DFT results

Q: What does r²SCAN+rVV10 give for MgTiF6 [R-3, No. 148]?
A: The calculated E_gap is 5.5 eV.

Q: What does HSE06 hybrid DFT give for NaCuSe2 [Pnnm, No. 58]?
A: The calculated E_gap is 0.9 eV.

Q: What does HSE06 hybrid DFT give for Ba2Mo3O10 [C2/m]?
A: The calculated E_gap is 0.0 eV.

Task: estimate the HSE06 hybrid DFT result for wurtzite CdS [P63mc].
Answer: calculated E_gap 2.2 eV
As measured, it has a band gap of 2.42 eV.

Q: What does DFT (PBEsol) give for Cu3Au7 [P4/mmm, No. 123]?
A: The calculated E_gap is 0.0 eV.

Q: What does HSE06 hybrid DFT give for KPbPS4 [Pnma]?
A: The calculated E_gap is 3.2 eV.

Q: What does HSE06 hybrid DFT give for Li2SnTeO6 [Pnn2, No. 34]?
A: The calculated E_gap is 4.3 eV.
Experimentally, it has a band gap of 4.0 eV.

Task: estimate the r²SCAN+rVV10 result for Er2NiIn2Sn4 [Cmmm, No. 65] (remark: 4f levels left out).
Answer: calculated E_gap 0.0 eV

Task: estimate the r²SCANh result for HgCd2S3 [Fdd2, No. 43].
Answer: calculated E_gap 1.5 eV

Task: estimate the r²SCAN+rVV10 result for Nd3AlSe6 [Cmc21, No. 36] (remark: 4f levels left out).
Answer: calculated E_gap 2.0 eV

Q: What does r2SCAN meta-GGA give for Co3Al2Si [P-3m1, No. 164]?
A: The calculated E_gap is 0.0 eV.

Q: What does HSE06 hybrid DFT give for ordered Mg2.5Zn0.5N2 [Pmmn, No. 59]?
A: The calculated E_gap is 2.0 eV.

Q: What does HSE06 hybrid DFT give for Li2O [Fm-3m]?
A: The calculated E_gap is 6.7 eV.
Experimentally, Li2O (Fm-3m) has a band gap of 8.0 eV (single crystal).

Q: What does HSE06 hybrid DFT give for Ca2AgCoN2 [Pmmm, No. 47]?
A: The calculated E_gap is 1.1 eV.

Task: estimate the r2SCAN meta-GGA result for Nb5W3 [P4/mmm].
Answer: calculated E_gap 0.0 eV

Task: estimate the r2SCAN meta-GGA result for CsSbSe2 [P21/c, No. 14].
Answer: calculated E_gap 1.6 eV

Task: estimate the r²SCAN+U result for GdNiO2 [C2/m, No. 12].
Answer: calculated E_gap 2.3 eV

Task: estimate the r2SCAN meta-GGA result for Li3V4O12 [P1, No. 1].
Answer: calculated E_gap 0.9 eV

Q: What does r2SCAN meta-GGA give for Mg3Ag4 [I4/mmm, No. 139]?
A: The calculated E_gap is 0.0 eV.

Task: estimate the r²SCAN+rVV10 result for orthorhombic SiAs2 [Pbam].
Answer: calculated E_gap 1.2 eV

Task: estimate the HSE06+D3 result for Ag2InGaTe4 [I-4, No. 82].
Answer: calculated E_gap 1.3 eV
In experiments on AgGa0.5In0.5Te2 (alloy, I-42d), the band gap is 1.14 eV (film, optical absorption).

Task: estimate the DD-r²SCANH with spin-orbit coupling result for PbBi2Nb2O9 [I4/mmm, No. 139].
Answer: calculated E_gap 2.7 eV
In experiments on PbBi2Nb2O9 (Cmc21), the optical gap is 2.88 eV.

Q: What does HSE06 hybrid DFT give for BiZrO4 [P-1, No. 2]?
A: The calculated E_gap is 2.5 eV.

Q: What does G0W0 with spin-orbit coupling give for RbCaF3 [Pm-3m]?
A: The calculated E_gap is 11.0 eV.
Experimentally, it has a band gap of 10.9 eV.

Task: estimate the HSE06 hybrid DFT result for Co2TeSeBr2 [Pmm2, No. 25].
Answer: calculated E_gap 0.0 eV

Q: What does r2SCAN meta-GGA give for Ti3CrAl2 [P-3m1, No. 164]?
A: The calculated E_gap is 0.0 eV.

Q: What does G0W0 with spin-orbit coupling give for Hf(SO4)2 [Pnma]?
A: The calculated E_gap is 7.5 eV.

Q: What does DD-r²SCANH with spin-orbit coupling give for Ca2Bi10O17 [P1, No. 1]?
A: The calculated E_gap is 3.8 eV.

Task: estimate the optB86b-vdW result for TaW7 [P4/mmm].
Answer: calculated E_gap 0.0 eV

Task: estimate the r2SCAN meta-GGA result for PdSn [P63/mmc, No. 194].
Answer: calculated E_gap 0.0 eV
Measurements on PdSn (B31, Pnma) find a band gap of 0 eV (a metal, no gap).

Task: estimate the HSE06 hybrid DFT result for kermesite (Sb2OS2) [P-1, No. 2].
Answer: calculated E_gap 2.0 eV

Q: What does HSE06 hybrid DFT give for orthorhombic AgAlO2?
A: The calculated E_gap is 2.4 eV.
As measured, AgAlO2 (Pna21) has a band gap of 2.95 eV (powder).